Within GFN1-xTB (tight binding), Si<sub>5</sub>Sn in I-4m2 is found to have an elastic constant C44 of 42.12 GPa, a Poisson's ratio (Hill average) of 0.305, a Vickers hardness (empirical estimate) of 5.484 GPa, a longitudinal speed of sound in a polycrystal of 6.502 km/s, a transverse speed of sound in a polycrystal of 3.442 km/s and an elastic Debye temperature of 400.5 K.
Within DFT (PBEsol), LiBaSb in P4/nmm is found to have an elastic constant C44 of 17.55 GPa, a Poisson's ratio (Hill average) of 0.235, a longitudinal speed of sound in a polycrystal of 3.503 km/s, a transverse speed of sound in a polycrystal of 2.062 km/s and an elastic Debye temperature of 219.2 K.
CrTi<sub>2</sub>SiC<sub>4</sub> in P3m1 was studied in PET-OMat-S (machine-learned potential), where its elastic constant C44 equals 58.68 GPa, its Poisson's ratio (Hill average) equals 0.329, its longitudinal speed of sound in a polycrystal equals 8.113 km/s, its transverse speed of sound in a polycrystal equals 4.093 km/s and its elastic Debye temperature equals 598.1 K.
Within PET-OMat-S (machine-learned potential), WRu<sub>3</sub>N<sub>4</sub> in P3m1 is found to have an elastic constant C44 of 128.7 GPa, a Poisson's ratio (Hill average) of 0.305, a longitudinal speed of sound in a polycrystal of 6.855 km/s, a transverse speed of sound in a polycrystal of 3.632 km/s and an elastic Debye temperature of 541.3 K.
Zr<sub>2</sub>InC in R3m was studied in PET-MAD-S 1.6 (machine-learned potential), where its elastic constant C44 equals 51.49 GPa, its Poisson's ratio (Hill average) equals 0.238, its longitudinal speed of sound in a polycrystal equals 5.259 km/s, its transverse speed of sound in a polycrystal equals 3.082 km/s and its elastic Debye temperature equals 384.6 K.
TiRhAg<sub>2</sub> in I4/mmm was studied in MACE-MPA-0 (machine-learned potential), where its elastic constant C44 equals 63.04 GPa and its Poisson's ratio (Hill average) equals 0.347.
LiNbPtZn in F-43m was studied in DFT (PBEsol), where its elastic constant C44 equals 124.8 GPa, its Poisson's ratio (Hill average) equals 0.301, its longitudinal speed of sound in a polycrystal equals 5.051 km/s, its transverse speed of sound in a polycrystal equals 2.696 km/s and its elastic Debye temperature equals 369.8 K.
Within PET-OMAD-S (machine-learned potential), theta-Al2Cu in I4/mcm is found to have an elastic constant C44 of 29.24 GPa, a Poisson's ratio (Hill average) of 0.344, a longitudinal speed of sound in a polycrystal of 5.744 km/s, a transverse speed of sound in a polycrystal of 2.802 km/s and an elastic Debye temperature of 384.7 K. Measurements on it find a Poisson's ratio of 0.34 (4.2 K, ultrasonic pulse-echo) and a Debye temperature of 402 K (single crystal, from elastic constants, pulse-echo-overlap elastic constants at 4.2 K).
Within DFT (PBEsol), LiSr2NSe in P4/mmm is found to have an elastic constant C44 of 30.95 GPa, a median energy of the optical transitions of 3.754 eV, a Poisson's ratio (Hill average) of 0.207, a longitudinal speed of sound in a polycrystal of 5.005 km/s, a transverse speed of sound in a polycrystal of 3.044 km/s and an elastic Debye temperature of 361.7 K.
Within PET-OMat-S (machine-learned potential), ordered Mg<sub>0.5</sub>Hg<sub>0.25</sub>Zn<sub>0.25</sub>Te in P3m1 is found to have an elastic constant C44 of 11.61 GPa, a Poisson's ratio (Hill average) of 0.329, a longitudinal speed of sound in a polycrystal of 3.253 km/s, a transverse speed of sound in a polycrystal of 1.641 km/s and an elastic Debye temperature of 169.4 K.
Within PET-OMat-S (machine-learned potential), Sc<sub>4</sub>Zr<sub>2</sub>Bi<sub>2</sub>ON in I4/mmm is found to have an elastic constant C44 of 20.04 GPa and a Poisson's ratio (Hill average) of 0.362.
Within PET-OMat-S (machine-learned potential), NaRhSe<sub>2</sub> in P-3m1 is found to have an elastic constant C44 of 21.67 GPa, a Poisson's ratio (Hill average) of 0.279, a longitudinal speed of sound in a polycrystal of 4.098 km/s, a transverse speed of sound in a polycrystal of 2.269 km/s and an elastic Debye temperature of 272.6 K.
Within PET-OMAD-S (machine-learned potential), Ag<sub>2</sub>GaBS<sub>4</sub> in I-4 is found to have an elastic constant C44 of 20.69 GPa, a Poisson's ratio (Hill average) of 0.377, a longitudinal speed of sound in a polycrystal of 4.810 km/s, a transverse speed of sound in a polycrystal of 2.140 km/s and an elastic Debye temperature of 273.0 K.
CsBrF<sub>2</sub> in P6<sub>3</sub>/mmc was studied in hybrid DFT (HSE06), where its elastic constant C44 equals -0.25 GPa.
CsMg<sub>4</sub>PAs<sub>2</sub> in P4/mmm was studied in PET-MAD-S 1.6+D3(BJ) (machine-learned potential), where its elastic constant C44 equals 16.53 GPa, its Poisson's ratio (Hill average) equals 0.189, its longitudinal speed of sound in a polycrystal equals 4.443 km/s, its transverse speed of sound in a polycrystal equals 2.752 km/s and its elastic Debye temperature equals 306.8 K.
BaMgAu<sub>2</sub>Zn in I-4m2 was studied in MACE-MPA-0 (machine-learned potential), where its elastic constant C44 equals 24.79 GPa, its Poisson's ratio (Hill average) equals 0.327, its longitudinal speed of sound in a polycrystal equals 2.876 km/s, its transverse speed of sound in a polycrystal equals 1.458 km/s and its elastic Debye temperature equals 167.3 K.
Within SevenNet-0 (machine-learned potential), RhCuAl in P-3m1 (remark: doubtful: the cell is unstable against strain in DFT) is found to have an elastic constant C44 of 17.40 GPa, a Poisson's ratio (Hill average) of 0.428, a longitudinal speed of sound in a polycrystal of 4.953 km/s, a transverse speed of sound in a polycrystal of 1.756 km/s and an elastic Debye temperature of 251.4 K.
Within DFT (PBEsol), RbOsF6 in R-3m is found to have an elastic constant C44 of 4.59 GPa, a largest spin moment on one atom of 1.587 μB, a Poisson's ratio (Hill average) of 0.303, a longitudinal speed of sound in a polycrystal of 2.187 km/s, a transverse speed of sound in a polycrystal of 1.162 km/s and an elastic Debye temperature of 150.6 K.
Within PET-OMat-S (machine-learned potential), Pd<sub>5</sub>Sn<sub>7</sub> in I4mm is found to have an elastic constant C44 of 18.13 GPa, a Poisson's ratio (Hill average) of 0.356, a longitudinal speed of sound in a polycrystal of 3.637 km/s, a transverse speed of sound in a polycrystal of 1.719 km/s and an elastic Debye temperature of 206.4 K.
Within SevenNet-l3i5 (machine-learned potential), NbRu<sub>3</sub>Si<sub>4</sub> in R3 is found to have an elastic constant C44 of 51.16 GPa, a Poisson's ratio (Hill average) of 0.331, a longitudinal speed of sound in a polycrystal of 5.591 km/s, a transverse speed of sound in a polycrystal of 2.810 km/s and an elastic Debye temperature of 388.1 K.
ordered Sc<sub>0.875</sub>Al<sub>0.125</sub>N in P4/mmm was studied in PET-OMAD-S (machine-learned potential), where its elastic constant C44 equals 168.5 GPa, its Poisson's ratio (Hill average) equals 0.170, its longitudinal speed of sound in a polycrystal equals 9.741 km/s, its transverse speed of sound in a polycrystal equals 6.142 km/s and its elastic Debye temperature equals 909.4 K.
Within PET-OMat-S (machine-learned potential), AlNiP in P4/nmm is found to have an elastic constant C44 of 40.30 GPa, a Poisson's ratio (Hill average) of 0.351, a longitudinal speed of sound in a polycrystal of 5.909 km/s, a transverse speed of sound in a polycrystal of 2.831 km/s and an elastic Debye temperature of 400.7 K.
Within SevenNet-0 (machine-learned potential), Pd<sub>9</sub>Al<sub>2</sub>Cd in P-3m1 is found to have an elastic constant C44 of 29.76 GPa, a Poisson's ratio (Hill average) of 0.396, a longitudinal speed of sound in a polycrystal of 4.500 km/s, a transverse speed of sound in a polycrystal of 1.871 km/s and an elastic Debye temperature of 252.5 K.
Within SevenNet-l3i5 (machine-learned potential), KB<sub>2</sub>NbO<sub>6</sub> in R-3 is found to have an elastic constant C44 of 11.96 GPa and a Poisson's ratio (Hill average) of 0.229.